* rock-salt KBr [Fm-3m]: PBE+D3 low-frequency dielectric constant 5.0; vs expt.: static permittivity 4.9 (B1, 100 Hz to 10 GHz)
* AlSb [F-43m]: BLYP low-frequency dielectric constant 13.9; vs expt.: static permittivity 11 (zincblende)
* hardystonite (Ca2ZnSi2O7): r2SCAN+D4 low-frequency dielectric constant 10.5; vs expt.: static permittivity 11 (polycrystal, microwave measurement)
* terbium(III) phosphate (TbPO4) [No. 141]: RPBE low-frequency dielectric constant 10.0; vs expt.: static permittivity 8.5 (ceramic, microwave frequency)
* hedenbergite (CaFeSi2O6): B3LYP low-frequency dielectric constant 9.2; vs expt.: static permittivity 8.99 (hedenbergite, diopside type)
* antifluorite dimagnesium germanide: r2SCAN low-frequency dielectric constant 19.6; vs expt.: static permittivity 21.7
* barium magnesium tetrafluoride (BaMgF4) [No. 36]: PBE+D3 low-frequency dielectric constant 11.8; vs expt.: BaMgF4 (Cmc21): static permittivity 10 (film)
* CdCl2-type NiI2 [R-3m]: B3LYP (remark: it relaxed far from the starting structure) low-frequency dielectric constant 5.5; vs expt.: static permittivity 6.2 (along c, infrared reflectivity)
* chalcopyrite zinc silicon diarsenide: r2SCAN low-frequency dielectric constant 12.5
* 8H hexagonal perovskite LiBa4Ta3O12: r2SCAN0 low-frequency dielectric constant 32.8; vs expt.: LiBa4Ta3O12 (8H): static permittivity 28 (polycrystal, 298 K)
* zinc tantalate (ZnTa2O6) [No. 136]: HSEsol low-frequency dielectric constant 35.4; vs expt.: ZnTa2O6 (Pbcn): static permittivity 38 (ceramic, 298 K)
* Cs2W3O9(TeO3) [No. 173]: BLYP low-frequency dielectric constant 21.8